First-principles data

delafossite GaCuO₂ by SCAN -> volume 10.9 Å³ per atom [experimental value: volume 11.32 Å³/atom (diffraction)]
MgCd2ZnSe4 [Pm] by DFT (PBEsol) -> calculated band gap 0.92 eV
Ni₃Fe₄ [Immm], -3.6% (001) biaxial strain, out-of-plane dimension fixed by DFT (PBEsol) -> calculated band gap 0.00 eV
V₂Nb₂CN₃ [Cm], uniaxial [001] strain of -1% by PET-OMAD-S (machine-learned potential) -> energy relative to the unstrained cell 1.072 meV/atom, uniaxial stress, positive in tension -3.586 GPa
WSSe [P3̄m1] by DFT (LDA) -> elastic constant C33 51.92 GPa, elastic constant C44 14.69 GPa, Poisson's ratio (Hill average) 0.245
Ge2InSbTe5 [P3m1], -0.8% uniaxial strain along [1-100] by r²SCAN+rVV10 -> volume 29.6 Å³ per atom
Sn₃MnTi₅ [P6₃/mcm] by DFT (PBE) -> net magnetic moment 0.00 μB per atom
TaGe [I-4m2] by SevenNet-0 (machine-learned potential) -> volume 18.0 Å³ per atom
ZnMg₂Li [Fm3̄m] by vdW-DF-C09 -> bulk modulus 51 GPa
Sn2MgO3 [Cmm2] by DFT (r2SCAN) -> calculated smallest direct gap 1.817 eV
TiN, +1.5% (001) biaxial strain, out-of-plane dimension fixed by MEAM (force field) (remark: without LO-TO splitting) -> highest zone-center phonon frequency 495 cm⁻¹
AlInO₃ [P6₃/mmc] by PET-MAD-S 1.6 (machine-learned potential) -> shear modulus (Hill average) 99.08 GPa, Young's modulus (Hill average) 255.7 GPa, elastic constant C11 315.5 GPa, elastic constant C12 155.9 GPa, elastic constant C13 139.2 GPa, elastic constant C33 329.2 GPa
NiCr₅Te₆ [P3̄m1] by PET-OMat-S (machine-learned potential) -> elastic constant C44 28.96 GPa, Poisson's ratio (Hill average) 0.289, longitudinal speed of sound in a polycrystal 3.472 km/s, transverse speed of sound in a polycrystal 1.891 km/s, elastic Debye temperature 223.4 K
Al₆Co₄Fe₂Tm [Immm] by DFT (PBE) -> lattice constant a 5.032 Å, lattice constant b 8.342 Å, lattice constant c 8.447 Å
SnP [I4mm], -2% biaxial strain in the (001) plane by DFT (PBEsol) -> density of states within about 0.2 eV of the Fermi level 0.242 states/eV per atom, mean Fermi velocity 13.57 10⁵ m/s
SnSiO₄ [F4̄3m], under 5 GPa by DFT (r2SCAN) -> mean electron effective mass 0.53 electron masses
AuMn₃La₂Si₄ [P4̄m2] by DFT (LDA) (remark: doubtful) -> density of states within about 0.2 eV of the Fermi level 0.919 states/eV per atom
CoSO₄ [Cmcm], under 4.5 GPa by DFT (PBE) -> net magnetic moment 0.50 μB per atom
ZrHfO₄ [P2₁/c] by revPBE (remark: doubtful: it includes the strain energy of another functional's geometry) -> formation energy -3.25 eV per atom
InN by DFT (PBE) (remark: doubtful) -> elastic constant C44 45.68 GPa, Poisson's ratio (Hill average) 0.314, Vickers hardness (empirical estimate) 7.794 GPa, longitudinal speed of sound in a polycrystal 5.350 km/s, transverse speed of sound in a polycrystal 2.784 km/s, elastic Debye temperature 367.6 K [experimental value: Knoop hardness 1140 kgf/mm², or 11.18 GPa (wurtzite), Debye temperature 660 K (298 K); InN (P63mc): C44 55 GPa (film, grazing-incidence inelastic x-ray scattering)]
PtPdS₄O₁₀ [P1̄] by HSE06@PBE -> calculated smallest direct gap 2.045 eV
Zn₂SSe [P3m1] by DFT (PBEsol) -> static dielectric constant 9.5
ZnMgSSe [P3m1], +2% (0001) biaxial strain by DFT (PBE) -> hole mass (harmonic mean over directions) 0.480 m_e, energy relative to the unstrained cell 5.600 meV/atom, mean in-plane stress, positive in tension 1.954 GPa
trigonal Te, +1.5% (101̄0) biaxial strain by r²SCAN+rVV10 (remark: without LO-TO splitting) -> highest zone-center phonon frequency 136 cm⁻¹ [experimental value: unstrained Te (P3221): highest zone-centre phonon 142 cm⁻¹ (Raman)]
InGaAlP3 [Cm], +1.5% biaxial strain in the (100) plane by PET-OMat-S (machine-learned potential) -> volume 23.0 Å³ per atom
Ta3VO10 [Pm], at 10 GPa by optB88-vdW+U -> hole mass (harmonic mean over directions) 2.554 m_e
AlNO4 [I-4] by DFT (PBEsol) -> shear modulus (Hill average) 27.18 GPa, Young's modulus (Hill average) 69.29 GPa, elastic constant C11 100.5 GPa, elastic constant C12 10.95 GPa, elastic constant C13 43.16 GPa
Cd₂BaCSe [P3m1], +2% (0001) biaxial strain by PBE0 -> calculated band gap 1.17 eV
CoAl2 [Fddd] by PET-OMat-S (machine-learned potential) -> shear modulus (Hill average) 43.95 GPa, Young's modulus (Hill average) 116.5 GPa, Poisson's ratio (Hill average) 0.326, longitudinal speed of sound in a polycrystal 6.170 km/s, transverse speed of sound in a polycrystal 3.136 km/s, elastic Debye temperature 434.3 K
WReS₃Te [P3m1] by DFT (LDA) (remark: doubtful: it includes the strain energy of another functional's geometry) -> formation energy -0.44 eV per atom
B2 TiRu [Pm3̄m] by SCAN -> density of states within about 0.2 eV of the Fermi level 0.210 states/eV per atom, mean Fermi velocity 7.526 10⁵ m/s
MoW [Ama2], uniaxial [010] strain of -1.2% by PET-OMat-S (machine-learned potential) -> volume 16.2 Å³ per atom